Simulation summary

formula & space group & case & lab value & functional & remark & highest-frequency Γ mode without LO–TO splitting [cm^-1] \\
\hline
Ga$_3$P$_2$Sb & P3m1, trigonal & - & Ga3P2Sb (alloy, F-43m): highest zone-centre phonon 335 cm⁻¹ (film, Raman scattering) & DFT (PBEsol) & without LO-TO splitting & 357 \\
V$_2$NbMo & P4/mmm, tetragonal & - & - & DFT (PBEsol) & without LO-TO splitting & 283 \\
Rh$_2$FeAl & P4/mmm, tetragonal & - & - & r2SCAN meta-GGA & without LO-TO splitting & 315 \\
Sc2S2Se & Immm & - & - & DFT (PBEsol) & without LO-TO splitting & 328 \\
PbO2 & I4/m & - & PbO2 (P42/mnm): highest zone-centre phonon 653 cm⁻¹ (Raman) & HSE06 hybrid DFT & without LO-TO splitting & 656 \\
Sr$_2$RuZnO$_6$ & C2/m, monoclinic & - & - & DFT (PBEsol) & without LO-TO splitting & 737 \\
InAl6N7 & R3m & +1% uniaxial strain along [0001], other dimensions held & - & r2SCAN meta-GGA & without LO-TO splitting & 871 \\
BaCu$_2$AlS$_4$ & I$\bar{4}$2m, tetragonal & - & - & DFT (PBEsol) & without LO-TO splitting & 447 \\
LaAuZnGa2 & I-4m2 & - & - & HSE06 hybrid DFT & without LO-TO splitting & 224 \\
CoB2 & P63/mmc & on the lattice of RuB2 & - & PET-MAD-S 1.6 (machine-learned potential) & without LO-TO splitting & 600 \\
Ca2MgSe3 & P-3m1 & - & - & PET-OMAD-S (machine-learned potential) & without LO-TO splitting & 285 \\
cubic perovskite CsYbCl$_3$ & - & - & - & SevenNet-0 (machine-learned potential) & without LO-TO splitting & 216 \\
MgCd$_3$S$_3$Se & P3m1, trigonal & - & - & DFT-LDA & without LO-TO splitting & 326 \\
CaCu$_2$In & P4/mmm, tetragonal & - & - & vdW-DF-cx & without LO-TO splitting & 228 \\
MgCdS$_2$ & P3m1, trigonal & -3% uniaxial strain along [1-100] & - & r2SCAN meta-GGA & without LO-TO splitting & 338 \\
TiCoSi & P$\bar{6}$2m, hexagonal & -1.2% uniaxial strain along [11-20] & - & PET-MAD-S 1.6 (machine-learned potential) & without LO-TO splitting & 442 \\
Mg$_2$Zn$_3$SSe$_4$ & R3m, rhombohedral & +1.6% biaxial strain in the (10-10) plane & - & r2SCAN meta-GGA & without LO-TO splitting & 330 \\
TaNi$_2$Ga & P4/mmm, tetragonal & - & - & PET-OMat-S (machine-learned potential) & without LO-TO splitting & 227 \\
PtPdAgZn & Pmmm, orthorhombic & - & - & r2SCAN meta-GGA & without LO-TO splitting & 212 \\
spinel MgIn$_2$Se$_4$ & - & - & - & DFT (PBEsol) & without LO-TO splitting & 255 \\
M'-type GdTaO$_4$ & - & -2% biaxial strain in the (001) plane & - & PET-OMat-S (machine-learned potential) & without LO-TO splitting & 797 \\
Na2CaHfTe4 & P2/m & at 8 GPa & - & DFT (PBEsol) & without LO-TO splitting & 256 \\
WTiSiGe$_3$ & Cm, monoclinic & - & - & DFT (PBEsol) & without LO-TO splitting & 316 \\
MgPt$_6$Ga & P4/mmm, tetragonal & - & - & DFT (PBEsol) & without LO-TO splitting & 294 \\